{"compound": "MgSiPAs", "space_group": "I212121", "method": "r2SCAN", "aggregate shear-wave velocity VS [km/s]": 3.442, "Debye temperature derived from elastic moduli [K]": 407.9}
{"compound": "ordered In₀.₈Al₀.₂Sb", "space_group": "I4̄m2", "method": "MACE-MPA-0+D3(BJ) (machine-learned potential)", "shear modulus (VRH average) [GPa]": 18.46, "VRH Young's modulus [GPa]": 48.98, "elastic tensor component C11 [GPa]": 79.09, "elastic tensor component C12 [GPa]": 22.17, "elastic tensor component C13 [GPa]": 40.37, "elastic tensor component C33 [GPa]": 60.22}
{"compound": "Bi₃Sb₂S", "space_group": "P3̄m1", "method": "PET-MAD-S 1.6 (machine-learned potential)", "remark": "without LO-TO splitting", "highest phonon wavenumber at q = 0 (without LO–TO splitting) [1/cm]": 171}
{"compound": "HgZn₂S₃", "space_group": "C2", "method": "r2SCAN", "remark": "without LO-TO splitting", "highest phonon wavenumber at q = 0 (without LO–TO splitting) [1/cm]": 362}
{"compound": "ZrTi₄NbN₆", "space_group": "P3m1", "method": "HSE06", "N(E) within ~0.4 eV of EF [states/eV per atom]": 0.329}
{"compound": "LiZnN", "space_group": "F4̄3m", "system": "+1% strain along [111], no Poisson relaxation", "method": "PBEsol", "lowest ω_opt(Γ) (< 0 if imaginary) [1/cm]": 325.2}
{"compound": "A-type Y₂O₃", "space_group": "P3̄m1", "system": "ε_biax = +0.8% in the (0001) plane", "method": "r2SCAN", "remark": "without LO-TO splitting", "highest phonon wavenumber at q = 0 (without LO–TO splitting) [1/cm]": 492, "expt.": "unstrained Y2O3 (Ia-3): highest zone-centre phonon = 592 cm⁻¹ (powder, Raman)"}
{"compound": "ordered Mg₀.₈Hg₀.₂S₀.₂Te₀.₈", "space_group": "R3m", "method": "HSE06", "ΔEf [eV/atom]": -0.95}
{"compound": "K₄AuBr₂Cl", "space_group": "P2/m", "system": "at the lattice parameters of Rb₄AuBr₂Cl", "method": "r2SCAN", "computed minimum direct energy gap [eV]": 3.589}
{"compound": "Li₄ZnAs₂", "space_group": "R3̄m", "method": "r2SCAN", "mean κ_lat (T = 300 K) [W/(m K)]": 4.239, "lattice contribution to the thermal conductivity normal to the c axis at 300 K [W/(m K)]": 4.499, "c-axis lattice thermal conductivity at 300 K [W/(m K)]": 3.719, "average κL at 300 K (isotopically pure) [W/(m K)]": 4.295}
{"compound": "WTi₄", "space_group": "C2/m", "method": "EAM (force field)", "lowest ω_opt(Γ) (< 0 if imaginary) [1/cm]": 94.80}
{"compound": "Ba₂Cu₂STe₂", "space_group": "C2/m", "method": "r2SCAN", "Te–neighbour distance averaged over the 3 closest atoms [Å]": 2.688}